C9H12N2O (P21): calculated and measured properties

Volume: calculated: r²SCAN+rVV10 8.26 Å³/atom | lab: 8.90 Å³/atom (173 K, diffraction)